Compound; Symmetry; Case; Method; Remark; Result; lab value
Mn2CuGe; P4/mmm; spins parallel; r2SCAN meta-GGA; -; largest spin moment on one atom 3.327 μB; -
SnPtTe₄; C2/m; -; rev-vdW-DF2; -; density of states within about 0.2 eV of the Fermi level 0.285 states/eV per atom; -
LiY₂RuO₆; P2₁/c; -; optB88-vdW; -; largest spin moment on one atom 1.812 μB; -
IrRu₅; Cmmm; (001) plane strained biaxially by -3%, remaining dimensions unchanged; TM; -; density of states within about 0.2 eV of the Fermi level 0.920 states/eV per atom; -
MoWO₅; Amm2; -; PBEsol+DMFT; -; "largest lasting moment of a d shell in the paramagnet 0.314 μB; largest instantaneous moment of a d shell 1.659 μB; mass enhancement of the quasiparticles 1.233"; -
Na₂InBiI₆; R3; under biaxial strain of +0.5% in the (0001) plane; CHGNet 0.3.0 (machine-learned potential); -; volume 43.8 Å³ per atom; -
NbW₂Mo₈; C2/m; under biaxial strain of -0.8% in the (010) plane; r2SCAN meta-GGA; -; "density of states within about 0.4 eV of the Fermi level 0.505 states/eV per atom; energy relative to the unstrained cell 3.544 meV/atom; mean in-plane stress, positive in tension -4.556 GPa"; -
In3NAsSb; Cm; Cm order with 56% unlike pairs; DFT (PBEsol); -; energy of formation 0.12 eV per atom; -
B2 RuGa; Pm3̄m; under biaxial strain of +1.5% in the (001) plane; optB88-vdW; -; "density of states within about 0.2 eV of the Fermi level 0.968 states/eV per atom; mean Fermi velocity 4.565 10⁵ m/s; energy relative to the unstrained cell 5.028 meV/atom; mean in-plane stress, positive in tension 3.908 GPa"; -
InBiTe₂; C2/c; -; DFT (PBEsol); -; density of states within about 0.2 eV of the Fermi level 0.417 states/eV per atom; -
AmSb (americium antimonide); R3̄m; -; DFT (PBEsol); -; volume 30.1 Å³ per atom; AmSb (Fm-3m): volume 30.37 Å³/atom (diffraction)
TaIr₅; C2/m; -; HSE06 hybrid DFT; -; volume 14.5 Å³ per atom; -
Ti₂Co; I4/mmm; -; DFT (PBEsol); -; "lattice constant a 2.953 Å; lattice constant c 9.454 Å; density 6.231 g/cm³; mean distance to the nearest neighbour 2.555 Å; shortest distance from Ti to its first shell of neighbours 2.555 Å; longest distance from Ti to its first shell of neighbours 3.255 Å"; -
VAu; Pm3̄m; -; DFT-LDA; -; volume 15.4 Å³ per atom; -
TiFePd2; I4/mmm; -; WC; doubtful; energy of formation -0.43 eV per atom; -
α-zirconium; -; -; r2SCAN meta-GGA; -; calculated band gap 0.00 eV; band gap 0 eV (hexagonal, a metal, no gap)
ordered W₀.₅Mo₀.₅N; P6̄m2; -; GW (G0W0 from PBEsol); -; "density of states within about 0.2 eV of the Fermi level 0.512 states/eV per atom; mean Fermi velocity 6.449 10⁵ m/s"; -
NiCu₃Ru₅; Imm2; -; r2SCAN meta-GGA; -; volume 12.6 Å³ per atom; -
Pd₂CuSn; P4/mmm; pressure: 6 GPa; SevenNet-l3i5 (machine-learned potential); -; volume 15.2 Å³ per atom; -
SrPbPCl; Pmm2; -; GW (G0W0 from PBE); -; "onset of strong absorption (10 per μm) 2.531 eV; reflectance at 589 nm 22.91 %; refractive index at 589 nm 2.835; extinction coefficient at 589 nm 0.053; refractive index at 193 nm 1.158; extinction coefficient at 193 nm 1.571"; -
C₂N₂Te₂; P2₁2₁2₁; pressure: 4 GPa; rev-vdW-DF2; -; mean electron mass 1.20 electron masses; -
VPtAl; P6₃/mmc; spin polarization neglected; DFT (PBEsol); -; "lattice constant a 4.353 Å; lattice constant c 5.154 Å; density 10.72 g/cm³; mean distance to the nearest neighbour 2.534 Å"; -
C6H9N3S2; P21; at 1.5 GPa; PBEsol+D3(BJ); -; mean electron mass 1.93 electron masses; -
Ca₉Te₂SeC₉; P6̄2m; -; r2SCAN meta-GGA; -; hole mass (harmonic mean over directions) 0.493 m_e; -